{"formula": "CrN", "sg": "No. 139", "case": "-4.5% biaxial strain in the (001) plane", "xc": "DFT-PBEsol", "lattice parameter a [Å]": 2.754, "lattice parameter c [Å]": 4.131, "mass per unit volume [g/cm^3]": 6.995, "mean nearest-neighbor separation [Å]": 1.948, "shortest Cr–neighbor distance in the first coordination shell [Å]": 1.948, "distance from Cr to its farthest first-shell neighbor [Å]": 2.065, "expt.": "unstrained CrN (B1, Fm-3m): density = 6.1 g/cm³ (X-ray density)"}
{"formula": "W3MoSe7Te", "sg": "No. 8", "case": "+2.25% shear strain between [001] and [010]", "xc": "rVV10", "mean nearest-neighbor separation [Å]": 2.582, "shortest Se–neighbor distance in the first coordination shell [Å]": 2.562, "distance from Se to its farthest first-shell neighbor [Å]": 2.590}
{"formula": "B2 RuAl", "sg": "Pm-3m", "xc": "DFT-PBEsol", "incompressibility [GPa]": 219, "expt.": "bulk modulus = 208 GPa (polycrystal, experimental column of Table 8)"}
{"formula": "Pt3Au", "sg": "Pm-3m", "xc": "EAM (force field)", "cell volume per atom [Å3/atom]": 16}
{"formula": "TiNbCo6", "sg": "No. 123", "case": "+1.5% biaxial strain in the (001) plane", "xc": "DFT-PBEsol", "density of states within about 0.2 eV of the Fermi energy [states/eV per atom]": 1.151, "elastic strain energy [meV atom⁻¹]": 5.096, "average of the two in-plane principal stresses (tension taken as positive) [GPa]": 4.949}
{"formula": "NiAs-type NiS", "xc": "LAK", "remark": "doubtful: it includes the strain energy of another functional's geometry", "E_f [eV atom⁻¹]": -0.3, "expt.": "formation enthalpy = -92.8 kJ/mol (NiAs type, 298 K)"}
{"formula": "Hf3ZrN4", "sg": "Cmmm", "xc": "DFT-PBEsol", "cell volume per atom [Å3/atom]": 11}
{"formula": "RuB2", "sg": "No. 59", "case": "+2.4% biaxial strain in the (001) plane", "xc": "DFT-r2SCAN", "calculated E_gap [eV]": 0.0, "expt.": "unstrained RuB2 (orthorhombic layered, puckered boron honeycomb, Pmmn): band gap = 0 eV (metallic, no gap)"}
{"formula": "MgSnN2", "sg": "No. 166", "xc": "MACE-MPA-0 (machine-learned potential)", "C11 [GPa]": 109.2, "C12 [GPa]": 40.03, "C13 [GPa]": 30.53, "C33 [GPa]": 268.1, "C44 [GPa]": -3.76}
{"formula": "BaCaTi2O6", "sg": "No. 123", "case": "at 4 GPa", "xc": "DFT-PBEsol", "remark": "doubtful", "hole eff. mass (directional harmonic avg.) [m₀]": 1.115}
{"formula": "Li2TaNbO6", "sg": "Amm2", "case": "at 10 GPa", "xc": "DFT-PBE", "calculated minimum vertical band gap [eV]": 3.442}
{"formula": "Cd2Zn3Se4Te", "sg": "No. 44", "case": "+3% biaxial strain in the (001) plane", "xc": "HSEsol", "calculated E_gap [eV]": 1.3}
{"formula": "Hf2TiSiO8", "sg": "No. 35", "case": "+2% biaxial strain in the (100) plane", "xc": "PET-OMat-S (machine-learned potential)", "cell volume per atom [Å3/atom]": 11}
{"formula": "LiVP2O7", "sg": "No. 4", "xc": "PBE+U", "cell volume per atom [Å3/atom]": 12}
{"formula": "SrTi2SnO6", "sg": "Fm-3m", "xc": "DFT-PBEsol", "remark": "doubtful", "hole eff. mass (directional harmonic avg.) [m₀]": 0.691}
{"formula": "CaZn2Cu3", "sg": "No. 65", "case": "+3% uniaxial strain along [100]", "xc": "DFT-r2SCAN", "cell volume per atom [Å3/atom]": 16}
{"formula": "Al2O3", "sg": "R3m", "case": "+2.4% uniaxial strain along [0001], other dimensions held", "xc": "DFT-PBE", "static k value": 20, "expt.": "unstrained Al2O3 (amorphous): static permittivity = 9.8 (ac value)"}
{"formula": "Au4Ag5Sn3", "sg": "P3m1", "case": "on the lattice of Ni4Ag5Sn3", "xc": "DFT-PBEsol", "mean nearest-neighbor separation [Å]": 2.703, "mean first-shell distance at the Au site [Å]": 2.859}
{"formula": "BaSrZr2O6", "sg": "No. 25", "case": "+1.5% uniaxial strain along [001]", "xc": "DFT-PBEsol", "lattice parameter a [Å]": 4.137, "unit cell dimension b [Å]": 8.268, "lattice parameter c [Å]": 4.236, "mass per unit volume [g/cm^3]": 5.769, "mean nearest-neighbor separation [Å]": 2.196, "shortest O–neighbor distance in the first coordination shell [Å]": 2.034}
{"formula": "rocksalt GeSe", "xc": "DFT-r2SCAN", "polycrystalline shear modulus in the Voigt-Reuss-Hill approximation [GPa]": 48.62, "Young's modulus E in the Hill approximation [GPa]": 116.2, "C11 [GPa]": 175.1, "C12 [GPa]": 7.65, "C44 [GPa]": 33.24, "Poisson's ratio from the Hill-averaged bulk and shear moduli": 0.195}
{"formula": "Ga3Al3NP5", "sg": "No. 25", "xc": "GFN1-xTB (tight binding)", "polycrystalline shear modulus in the Voigt-Reuss-Hill approximation [GPa]": 37.41, "Young's modulus E in the Hill approximation [GPa]": 95.66}
{"formula": "PdNiGeSi", "sg": "No. 26", "case": "-1% biaxial strain in the (001) plane", "xc": "DFT (LDA)", "density of states within about 0.2 eV of the Fermi energy [states/eV per atom]": 0.288}
{"formula": "ordered GeSe0.5Te0.5", "sg": "No. 8", "case": "+2% biaxial strain in the (010) plane", "xc": "DFT-r2SCAN", "average electron effective mass [m₀]": 0.25}
{"formula": "Si4C3Ge", "sg": "No. 156", "xc": "DFT-PBE", "density of states within about 0.2 eV of the Fermi energy [states/eV per atom]": 0.216}